* Ag2CuPS4 in I-4, (100) surface, 11.1 Å film: r2SCAN meta-GGA ionization energy 5.89 eV
* rhombohedral Pd$_3$Pu$_2$Zn in R$\bar{3}$m, no. 166: HSE06 hybrid DFT total magnetic moment per atom 1.96 μB/atom
* FrLiPo in P4/nmm, neutral H interstitial, 24-atom cell: HSE06 hybrid DFT theoretical maximum gap around the Fermi energy 1.519 eV, theoretical energy gap between occupied and unoccupied states 0.000 eV, total magnetic moment per cell 1 μ_B, maximum atom-resolved spin moment 0.463 μ_B
* monoclinic MnNaO$_4$Rb$_2$ in P2$_1$/m, no. 11, (010) facet, 14.9 Å film: DFT (PBEsol) surface energy per unit area 0.36 J/m²
* W2Mo in I4/mmm: r2SCAN+SOC cell volume per atom 15.8 Å^3/atom
* trigonal Al$_6$Cu$_3$Rh in P3m1, no. 156: HSE06 hybrid DFT near-Fermi-level density of states (DOS, window half-width ≈ 0.2 eV) 0.145 states/eV per atom
* BrClZr, chlorine-site selenium (SeCl) in a sheet, 25% Se: HISS theoretical energy gap between occupied and unoccupied states 0.798 eV, total magnetic moment per cell 1 μ_B, maximum atom-resolved spin moment 0.545 μ_B
* rhombohedral CS$_4$Se$_3$Y$_8$ in R$\bar{3}$m, no. 166, neutral yttrium vacancy (VY) (next to 3 S and 3 Se), 32-atom cell: HSE06 hybrid DFT near-Fermi-level density of states (DOS, window half-width ≈ 0.4 eV) 0.292 states/eV per atom
* tetragonal AlNbTiW in P4mm, no. 99, (110) facet, 11.5 Å film: r2SCAN meta-GGA theoretical energy band gap 0.00 eV
* trigonal Al$_3$As$_3$GaSb in P3m1, no. 156, (11$\bar{2}$0) facet, 4.1 Å film: HISS theoretical energy band gap 2.68 eV
* stannite-type copper cadmium tin selenide, tin-site silicon (SiSn), 20% Si: HSE06 hybrid DFT (remark: doubtful) theoretical maximum gap around the Fermi energy 0.771 eV; vs measured: undoped Cu2CdSnSe4 (I-42m): band gap 0.96 eV
* SnTa, (001) surface slab, about 11 Å thick, with Ga for the outermost Sn: HSE06 hybrid DFT near-Fermi-level density of states (DOS, window half-width ≈ 0.2 eV) 0.394 states/eV per atom
* monoclinic CaAl$_2$O$_4$ (monocalcium aluminate) in P2$_1$/m, no. 11, (010) facet, 9.4 Å film: r2SCAN meta-GGA ionization energy 5.59 eV
* tetragonal Al$_4$Ni$_5$Zr in P4/mmm, no. 123, (110) facet, 6.1 Å film: DFT (PBEsol) work function 4.43 eV
* BiSb23Te24 in P3m1: DFT-LDA theoretical energy gap between occupied and unoccupied states 0.000 eV
* Ga8Te3SeS4 in P1, neutral Te interstitial, 32-atom cell, from the pure elements: mBEEF (remark: doubtful: it includes the strain energy of another functional's geometry) formation energy 2.39 eV
* cubic NiSn$_2$ in Fm$\bar{3}$m, no. 225, neutral interstitial tin (Sn$_{\mathrm{i}}$), 24-atom cell: r2SCAN meta-GGA maximum displacement of a host atom from its unrelaxed position 2.153 angstrom
* tetragonal AlInN$_4$Sc$_2$ in P4mm, no. 99: rev-vdW-DF2 (remark: doubtful: it includes the strain energy of another functional's geometry) enthalpy of formation -1.29 eV per atom
* monoclinic CdHgTe$_2$ in P2$_1$/c, no. 14, 2D form, 3 layers: HSE12 theoretical energy band gap 1.67 eV
* BiGaSn, (110) surface slab, about 12 Å thick, with Zn for the outermost Ga: DFT (PBEsol) work function 4.16 eV
* trigonal Cl$_2$La$_2$Pb in P$\bar{3}$m1, no. 164, neutral interstitial chlorine (Cl$_{\mathrm{i}}$), 30-atom cell, from the pure elements: vdW-DF2 (remark: doubtful: it includes the strain energy of another functional's geometry) formation energy -2.03 eV
* TlCr5Se8 in P-1, Ti substituting for Cr (site 1 of 3), 1 in 10: r2SCAN meta-GGA total magnetic moment per cell 28 μ_B, maximum atom-resolved spin moment 3.105 μ_B
* HfTaNb6 in Amm2: r2SCAN+rVV10 near-Fermi-level density of states (DOS, window half-width ≈ 0.4 eV) 1.306 states/eV per atom
* tetragonal AlAu$_5$Mg in P4/mmm, no. 123, neutral magnesium vacancy (VMg), 28-atom cell: rev-vdW-DF2 near-Fermi-level density of states (DOS, window half-width ≈ 0.4 eV) 0.317 states/eV per atom
* tetragonal Al$_8$EuFe$_4$ in I4/mmm, no. 139, neutral aluminum vacancy (VAl) (10-fold site), 26-atom cell, from the pure elements: r2SCAN meta-GGA formation energy 2.45 eV
* monoclinic AlGa$_4$InP$_4$Sb$_2$ in Cm, no. 8: PET-MAD-S 1.6 (machine-learned potential) longitudinal sound velocity v$_l$ (polycrystalline) 4.970 km s⁻¹, aggregate shear-wave velocity V$_S$ 2.838 km s⁻¹, elastic-constant Debye temperature T$_D$ 325.8 K
* cubic H$_6$IrNaPb in F$\bar{4}$3m, no. 216, (110) facet, 5.2 Å film: r2SCAN meta-GGA surface energy per unit area 0.23 J/m²
* tetragonal Ba$_2$Bi$_2$SY$_2$ in I4/mmm, no. 139, (100) facet, 5.2 Å film: HSE12s work function 2.43 eV
* orthorhombic Ni$_3$SbSn$_2$ in Cmcm, no. 63, (100) facet, 11.8 Å film: HISS (remark: doubtful: it includes the strain energy of another functional's geometry) surface energy per unit area 1.43 J/m²
* tetragonal Co$_2$GaZn$_2$ in P4/mbm, no. 127, (100) facet, 5.9 Å film: r2SCAN meta-GGA (remark: doubtful: this method may have relaxed the cell to another structure than the given one) near-Fermi-level density of states (DOS, window half-width ≈ 0.2 eV) 0.544 states/eV per atom, spin polarisation near the Fermi level -21.49 %, maximum atom-resolved spin moment 1.864 μ_B
* monoclinic WSe$_3$ (tungsten triselenide) in P2$_1$/m, no. 11: r2SCAN meta-GGA near-Fermi-level density of states (DOS, window half-width ≈ 0.4 eV) 0.352 states/eV per atom
* monoclinic CuGaV$_2$ in P2$_1$/m, no. 11: DFT (PBEsol) near-Fermi-level density of states (DOS, window half-width ≈ 0.2 eV) 0.617 states/eV per atom